Calculated properties

DFT-r2SCAN predicts that O12W3Y2 in P-1 has a cell volume per atom of 14 A^3/atom.

r2SCAN+rVV10 gives MgZn(CN2)2 in I-42d a cell volume per atom of 13 A^3/atom.

DFT-r2SCAN gives CdCuScTe4Tl2 in R3m a cell volume per atom of 31 A^3/atom.

r2SCAN+rVV10 predicts that Co3Al2Ge in P-3m1 has a cell volume per atom of 11 A^3/atom.

DFT-r2SCAN predicts that V6CoSi in Pm-3 has a cell volume per atom of 13 A^3/atom.

r2SCAN+U gives Cs2RbFeF6 in Fm-3m a cell volume per atom of 20 A^3/atom.

r2SCANh gives ZnMo3Te2Se2 in P1 a cell volume per atom of 22 A^3/atom.

DFT-r2SCAN gives β-O2Pt a cell volume per atom of 11 A^3/atom.

DFT-r2SCAN predicts that V3GeC in Cmcm has a cell volume per atom of 12 A^3/atom.

DFT-r2SCAN gives Cr7Cs6Te10 in Amm2 a cell volume per atom of 38 A^3/atom.

DFT-r2SCAN predicts that P4TiW in Cm has a cell volume per atom of 15 A^3/atom.

r2SCAN+rVV10 gives Be3MgTe4 in Pmc2_1 a cell volume per atom of 25 A^3/atom.

DFT-r2SCAN gives MgN2SrZn in P3m1 a cell volume per atom of 14 A^3/atom.

DFT-HSE06 predicts that HgCd3GeTe6 in Cc has a cell volume per atom of 34 A^3/atom.

DFT-r2SCAN gives PbAs2O6 in P-31m a cell volume per atom of 13 A^3/atom.

DFT-r2SCAN predicts that AgDy2Ir in Fm-3m has a cell volume per atom of 21 A^3/atom.

DFT-PBEsol gives Sc3As2S in Immm a cell volume per atom of 19 A^3/atom.

DFT-r2SCAN gives Sc2Ru3In in P-3m1 a cell volume per atom of 16 A^3/atom.

DFT-r2SCAN predicts that B2BiHf2 in P-6m2 has a cell volume per atom of 15 A^3/atom.

DFT-r2SCAN gives Al2Be3Ni in P6_3/mmc a cell volume per atom of 10 A^3/atom.

DFT-r2SCAN gives CdHgTe2 in R3m a cell volume per atom of 35 A^3/atom.

DFT-r2SCAN gives Li2S3Ti in R-3 a cell volume per atom of 16 A^3/atom.

DFT-r2SCAN predicts that O6SrTa2 in P-31m has a cell volume per atom of 14 A^3/atom. Measurements on O6SrTa2 (Pnma) find a volume of 13.12 Å³/atom (diffraction).

r2SCAN+rVV10 gives O5Tl5V in P1 (NSP calculation) a cell volume per atom of 20 A^3/atom.